Calculated properties

crystal & space group & case & functional & remark & result & lab value \\
\hline
orthorhombic Mg$_{2}$InSbN$_{4}$ & Pmn2$_{1}$ & - & DFT-HSE06 & - & computed maximum gap around the Fermi energy 2.265 eV; computed gap between the highest occupied and lowest unoccupied levels 2.265 eV & - \\
orthorhombic MgZn$_{3}$STe$_{3}$ & Amm2 & neutral Mg monovacancy, 32 atoms per supercell & HISS & - & computed maximum gap around the Fermi energy 0.935 eV; computed gap between the highest occupied and lowest unoccupied levels 0.000 eV; total spin magnetic moment of the cell 2 μ_B; maximum local spin moment 0.287 μ_B & - \\
monoclinic Cu$_{2}$HgSnS$_{2}$Se$_{2}$ & C2 & P substitutional on S, 1 of 8 replaced & DFT-HSE06 & - & computed maximum gap around the Fermi energy 0.361 eV; computed gap between the highest occupied and lowest unoccupied levels 0.000 eV & - \\
orthorhombic HgP$_{2}$ & Pna2$_{1}$ & Cd substitutional on Hg, Cd doping level: 12.5% & HISS & doubtful: the k-points may have missed a band edge, or a crossing of bands & computed maximum gap around the Fermi energy 2.374 eV; computed gap between the highest occupied and lowest unoccupied levels 2.374 eV & - \\
monoclinic Mg$_{2}$V$_{2}$O$_{7}$ (magnesium pyrovanadate) & C2/c & Au substitutional on Mg, 1 of 8 replaced & DFT-HSE06 & doubtful & computed maximum gap around the Fermi energy 1.996 eV & - \\
triclinic CaSi$_{2}$O$_{5}$ & - & Bi substitutional on Si (site 2 of 5), 1 of 8 replaced & r2SCAN+D3(BJ)-ATM & - & computed maximum gap around the Fermi energy 4.537 eV; computed gap between the highest occupied and lowest unoccupied levels 0.330 eV & - \\
InGa3As4 & Pmm2 & - & LAK & - & computed maximum gap around the Fermi energy 1.019 eV; computed gap between the highest occupied and lowest unoccupied levels 1.019 eV & In0.25Ga0.75As (alloy, F-43m): band gap = 1.18 eV (film, strained on GaAs, optical measurement) \\
cubic RaHfO$_{3}$ & Pm$\bar{3}$m & - & B3PW91 & - & computed maximum gap around the Fermi energy 5.452 eV; computed gap between the highest occupied and lowest unoccupied levels 5.452 eV & - \\
SrBi2S4 & R-3m & Pb substituting for Bi, 1 in 8 & HSE06+D3(BJ) & - & computed maximum gap around the Fermi energy 1.219 eV; computed gap between the highest occupied and lowest unoccupied levels 0.397 eV; total spin magnetic moment of the cell 1 μ_B; maximum local spin moment 0.186 μ_B & - \\
orthorhombic Ga$_{2}$GeO$_{5}$ & Pnnm & - & DFT-HSE06 & - & computed maximum gap around the Fermi energy 4.498 eV; computed gap between the highest occupied and lowest unoccupied levels 4.498 eV & - \\
JBW-type silica & - & neutral Si monovacancy (site 1 of 2), 36 atoms per supercell & DFT-HSE06 & - & computed maximum gap around the Fermi energy 3.345 eV; computed gap between the highest occupied and lowest unoccupied levels 0.440 eV; total spin magnetic moment of the cell 4 μ_B; maximum local spin moment 0.794 μ_B & undoped SiO2 (phase not stated): band gap = 9.0 eV (indirect) \\
rhombohedral TlCu$_{2}$InCl$_{6}$ & R$\bar{3}$ & neutral interstitial He atom, 40 atoms per supercell & PBEsol+U & - & computed maximum gap around the Fermi energy 1.943 eV; computed gap between the highest occupied and lowest unoccupied levels 1.943 eV & - \\
wurtzite-derived Mg$_{2}$PN$_{3}$ & - & Mn substitutional on P, 1 of 6 replaced & HLE16 & doubtful & computed maximum gap around the Fermi energy 1.036 eV & undoped Mg2PN3 (Cmc21): band gap = 5.0 eV (powder, diffuse reflectance) \\
orthorhombic K$_{2}$NaInSb$_{2}$ & Cmce & neutral In monovacancy, 24 atoms per supercell & DFT-HSE06 & - & computed maximum gap around the Fermi energy 0.484 eV; computed gap between the highest occupied and lowest unoccupied levels 0.382 eV; total spin magnetic moment of the cell 2.995 μ_B; maximum local spin moment 0.405 μ_B & - \\
MgTe & P42/mnm & neutral Cu interstitial, 32-atom cell & DFT-HSE06 & - & computed maximum gap around the Fermi energy 2.242 eV; computed gap between the highest occupied and lowest unoccupied levels 0.000 eV & undoped MgTe (F-43m): band gap = 3.6 eV \\
hexagonal Na$_{2}$NbVS$_{4}$ & P$\bar{6}$m2 & - & B1WC & doubtful: the step to a band edge, which was taken from another method's bands, may not hold here & computed maximum gap around the Fermi energy 0.909 eV; computed gap between the highest occupied and lowest unoccupied levels 0.909 eV & - \\
tetragonal LiBaOH & P4/nmm & - & DFT-PBEsol & - & computed maximum gap around the Fermi energy 2.180 eV; computed gap between the highest occupied and lowest unoccupied levels 2.180 eV & - \\
monoclinic PbCdSn$_{2}$Se$_{4}$ & Pm & neutral interstitial Sn, 32 atoms per supercell & DFT-r2SCAN & doubtful: the cells may differ in a second way, such as a distortion that only some of them made, so their differences needn't come from the stated change & computed maximum gap around the Fermi energy 0.217 eV; computed gap between the highest occupied and lowest unoccupied levels 0.217 eV & - \\
monoclinic WCl$_{4}$ (tungsten tetrachloride) & C2/m & - & DFT-HSE06 & doubtful & computed maximum gap around the Fermi energy 1.097 eV & - \\
cubic Cd$_{4}$Al$_{6}$O$_{12}$S & I$\bar{4}$3m & neutral interstitial He atom, 46 atoms per supercell & DD-r2SCANH & - & computed maximum gap around the Fermi energy 6.089 eV; computed gap between the highest occupied and lowest unoccupied levels 6.089 eV & - \\
trigonal Na$_{2}$LiCoH$_{6}$ & P$\bar{3}$m1 & - & DFT-HSE06 & - & computed maximum gap around the Fermi energy 4.243 eV; computed gap between the highest occupied and lowest unoccupied levels 4.243 eV & - \\
orthorhombic RbAlS$_{2}$ & Ama2 & neutral interstitial Rb, 48 atoms per supercell & DFT-HSE06 & - & computed maximum gap around the Fermi energy 4.134 eV; computed gap between the highest occupied and lowest unoccupied levels 0.000 eV & - \\
monoclinic In$_{4}$Al$_{3}$Sb$_{7}$ & Cm & neutral interstitial O atom, 42 atoms per supercell & PBE0 & - & computed maximum gap around the Fermi energy 1.137 eV; computed gap between the highest occupied and lowest unoccupied levels 1.137 eV & - \\
ZrGeSiN4 & I2_12_12_1 & germanium-site aluminum, 1 in 4 & DD-r2SCANH & - & computed maximum gap around the Fermi energy 2.992 eV; computed gap between the highest occupied and lowest unoccupied levels 0.617 eV; total spin magnetic moment of the cell 1 μ_B; maximum local spin moment 0.291 μ_B & - \\
trigonal In$_{4}$Al$_{2}$P$_{3}$As$_{3}$ & P3m1 & Fe substitutional on Al (site 1 of 2), 1 of 8 replaced & HSEsol & - & computed maximum gap around the Fermi energy 0.772 eV; computed gap between the highest occupied and lowest unoccupied levels 0.772 eV; total spin magnetic moment of the cell 5 μ_B; maximum local spin moment 3.792 μ_B & - \\
triclinic PbCdS$_{2}$ & P1 & neutral Pb monovacancy (site 3 of 3), 24 atoms per supercell & DFT-HSE06 & - & computed maximum gap around the Fermi energy 1.544 eV; computed gap between the highest occupied and lowest unoccupied levels 0.000 eV & - \\
monoclinic Co$_{3}$C$_{2}$Se$_{2}$O$_{10}$ & C2/m & Fe substitutional on Co (site 1 of 2), 1 of 6 replaced & DFT-HSE06 & doubtful & computed maximum gap around the Fermi energy 2.714 eV & - \\
monoclinic CdHg$_{2}$Zn$_{3}$Te$_{6}$ & Cm & neutral Zn monovacancy (site 2 of 3), 36 atoms per supercell & DFT-HSE06 & - & computed maximum gap around the Fermi energy 1.207 eV; computed gap between the highest occupied and lowest unoccupied levels 0.000 eV & - \\
rhombohedral Zn$_{7}$S$_{4}$Se$_{3}$ & R3 & neutral Se on the S site (site 1 of 2), 28 atoms per supercell & DD-RSH-CAM & - & computed maximum gap around the Fermi energy 3.370 eV; computed gap between the highest occupied and lowest unoccupied levels 3.370 eV & - \\
CdZnIn4O8 & C2/m & - & HSEsol & - & computed maximum gap around the Fermi energy 1.638 eV; computed gap between the highest occupied and lowest unoccupied levels 1.638 eV & - \\
tetragonal Ag$_{2}$ZnCl$_{4}$ & I$\bar{4}$ & - & RS-DDH & - & computed maximum gap around the Fermi energy 4.919 eV; computed gap between the highest occupied and lowest unoccupied levels 4.919 eV & - \\
rhombohedral GaS (gallium(II) sulfide) & R$\bar{3}$m & - & HSE06+D3(BJ) & - & computed maximum gap around the Fermi energy 2.246 eV; computed gap between the highest occupied and lowest unoccupied levels 2.246 eV & GaS (3-layer polytype, R-3m): band gap = 2.55 eV (film, room-temperature photoluminescence) \\